First-principles data

- zinc gallium sulfide (space group #164), on the lattice of ZnIn2S4: MGGAC electron band mass 0.29 m0
- H4CoO2F2 (space group C2/m): rev-vdW-DF2 magnetic moment 0.3 Bohr magnetons per atom
- Hf2Al2C (space group #166): DFT-PBEsol (remark: without LO-TO splitting) top zone-centre optical mode 626 cm^-1
- Fe3Co2Ni7 (space group #5), +1% biaxial strain in the (001) plane: mBEEF magnetic moment 1.4 Bohr magnetons per atom
- Co6Pd2Sn3Sb (space group Pmm2): DFT (r2SCAN) magnetic moment 0.7 Bohr magnetons per atom
- HfTiRh6 (space group P4/mmm): PBEsol+DMFT max. long-lived d moment (PM state) 0.081 Bohr magnetons, largest instantaneous d-shell magnetic moment 1.550 Bohr magnetons, quasiparticle mass enhancement 1/Z 1.131
- CoCu3 (space group #63), spins 90° spiral: DFT (r2SCAN) (remark: doubtful) total energy relative to the calculation initialised with parallel magnetic moments 104.9 meV per Co atom
- Y3Se2 (space group R-3m): MS1 DOS within ~0.2 eV of E_F 0.780 states/eV per atom
- Ta4VMn5 (space group P4/mmm): r²SCAN+rVV10 volume per atom 14 Å3/atom
- NiAs-type AlP (space group P63/mmc), -1.5% biaxial strain in the (11-20) plane: DFT-PBEsol DOS within ~0.2 eV of E_F 0.159 states/eV per atom, mean carrier speed at the Fermi energy 6.141 10⁵ m/s, strain energy 4.687 meV atom⁻¹, avg. in-plane stress (+ = tension) -3.114 GPa
- NiAu4 (space group I4/mmm): vdW-DF-cx volume per atom 16 Å3/atom
- BST 50/50 (space group #25): evGW0@r²SCAN calculated minimum direct energy gap 4.465 eV [expt.: BaSrTi2O6 (alloy, Pm-3m): smallest direct gap = 3.96 eV (film, optical transmittance)]
- half-Heusler YNiSb: DFT (r2SCAN) volume per atom 21 Å3/atom [expt.: volume = 20.96 Å³/atom (diffraction)]
- CuAu5Ga2Bi2 (space group #156): DFT (r2SCAN) (remark: doubtful: it includes the strain energy of another functional's geometry) formation energy 0.0 eV/atom
- HfPd8 (space group #139), +3% uniaxial strain along [001]: DFT (r2SCAN) strain averaged over the two transverse directions -1.177 %
- K2PdS2 (space group #71): DFT-PBEsol Debye temperature (elastic) 270.3 K